DFT results

Te (tellurium) [P3121] (+2.4% uniaxial strain along [0001], other dimensions held) was studied in BLYP, where its energy relative to the unstrained cell equals 3.313 meV/atom and its uniaxial stress, positive in tension equals 0.965 GPa.

Ge1 Pt1 Ti1 [P-43m] was studied in PET-OMat-S (machine-learned potential), where its transverse speed of sound in a polycrystal equals 2.110 km/s and its elastic Debye temperature equals 265.8 K.

MgV2O5 [Cmcm] (+3.38% shear strain between [001] and [100]) was studied in PBEsol+U, where its net magnetic moment equals 0.2 μB/atom.

Within DFT (LDA), Nb3 O8 Ti1 [P-3m1] (remark: doubtful) is found to have a formation energy of -2.8 eV/atom.

Within HISS, Cu3 Ti2 W2 [P3m1] (on the lattice of Ta2Ti2Cu3) is found to have a calculated band gap of 0.0 eV.

Hf1 S6 V1 Zr1 [P3m1] was studied in PET-OMat-S+D3(BJ) (machine-learned potential), where its formation energy equals -1.4 eV/atom.

Within EAM (force field), TaW3 [Immm] is found to have a lowest optical phonon at the zone centre (negative if imaginary) of 117.4 cm⁻¹.

Within DFT-r2SCAN, Ba1 O2 Pb1 [P4/mmm] (on the lattice of BaCaO2) is found to have an elastic constant C33 of 223.6 GPa, an elastic constant C44 of 32.16 GPa, a Poisson's ratio (Hill average) of 0.335, a longitudinal speed of sound in a polycrystal of 4.549 km/s, a transverse speed of sound in a polycrystal of 2.266 km/s and an elastic Debye temperature of 288.6 K.

CsPbIBr2 (cesium lead iodide dibromide) [Cmc21] was studied in PET-OMat-S (machine-learned potential), where its formation energy equals -1.4 eV/atom.

NaMnO2 (sodium manganese dioxide) [P-1] was studied in PBE0, where its net magnetic moment equals 0.0 μB/atom.

In the lab, Mg2NCl (R-3m) shows a = 3.299, c = 17.857 Å (powder X-ray diffraction). Within DFT-r2SCAN, Mg2NCl (magnesium nitride chloride) [R-3m] is found to have a density of 2.935 g/cm³, a mean distance to the nearest neighbour of 2.292 Å, a lattice constant a of 3.289 Å, a lattice constant c of 17.77 Å and a mean distance from the Mg site to its 3 nearest neighbours of 2.145 Å.

Experimentally, Cu4 Ti3 (I4/mmm) has an ordered moment of 0.17 μB (single crystal, for Ti, 5 K, single-crystal neutron diffraction). Within DFT-PBEsol, Cu4 Ti3 [I4/mmm] is found to have a density of states within about 0.2 eV of the Fermi level of 0.523 states/eV per atom, a spin polarisation near the Fermi level of 1.84 % and a largest spin moment on one atom of 0.247 μB.

Within HSE12s, Co1 Fe3 Ni7 Pt1 [Pmmm] (+1% biaxial strain in the (001) plane, other dimensions held) is found to have a calculated band gap of 0.0 eV.

Within HSE06+BSE, ordered Sr3Mo0.5W1.5O9 [R3] is found to have a binding energy of the lowest direct exciton of 1.797 eV, an energy of the lowest bright exciton of 3.866 eV and a refractive index at 589 nm with excitons of 2.067.

Ga4 Mn1 [Im-3m] (+1% biaxial strain in the (110) plane) was studied in MVS (remark: not the ground state), where its net magnetic moment equals 0.2 μB/atom.

Within MACE-MPA-0 (machine-learned potential), Cr4 Ru1 [I4/m] is found to have an elastic constant C44 of 106.2 GPa, a Poisson's ratio (Hill average) of 0.285, a longitudinal speed of sound in a polycrystal of 6.420 km/s, a transverse speed of sound in a polycrystal of 3.519 km/s and an elastic Debye temperature of 507.7 K.

Measurements on TaGe2 (P6222) find a volume of 15.79 Å³/atom (diffraction). C40 tantalum digermanide was studied in r²SCAN+rVV10, where its volume equals 16 Å³/atom.

Ag2 Ca1 S2 [P-3m1] (at 5 GPa) was studied in DFT (LDA), where its calculated smallest direct gap equals 0.719 eV.

Within DFT-r2SCAN, Ir1 Mo1 Ni1 [P21/m] (-1.5% biaxial strain in the (001) plane, other dimensions held) (remark: doubtful) is found to have an energy relative to the unstrained cell of 12.54 meV/atom.

Cd4Zn4Se7Te [P3m1] (+6.75% shear strain between [11-20] and [0001]) was studied in DFT-HSE06, where its mean distance to the nearest neighbour equals 2.544 Å, its shortest distance from Zn to its first shell of neighbours equals 2.469 Å and its longest distance from Zn to its first shell of neighbours equals 2.558 Å.

Within PET-OMAD-S (machine-learned potential), Nb1 W1 [P4/nmm] is found to have a volume of 17 Å³/atom.

Bi2 Sb1 Zr3 [Cmcm] (-4.5% uniaxial strain along [010]) was studied in DFT-r2SCAN, where its volume equals 24 Å³/atom.

Al6 Co1 Rh5 [Cmmm] was studied in optB86b-vdW (remark: doubtful: it includes the strain energy of another functional's geometry), where its formation energy equals -1.0 eV/atom.

C1 In2 N1 Sc6 [P4/mmm] was studied in BLYP, where its formation energy equals -1.0 eV/atom.